Computed values

layered LiCrO2 (R-3m, no. 166) was studied in DFT-PBEsol (remark: not the ground state), where its atomic volume equals 8.7 Å³/atom. As measured, it has a volume of 8.76 Å³/atom (diffraction).
BaV2Nb2O9 (Cmc21) was studied in PBE+U, where its atomic volume equals 15.7 Å³/atom.
Within DFT-PBE, HfZrTiSiO8 (P2) (+1% biaxial strain in the (100) plane) is found to have a theoretical lowest direct band-gap energy E_dir of 2.649 eV.
NdGa3 (Pm-3m) was studied in DFT-r2SCAN, where its atomic volume equals 20.3 Å³/atom.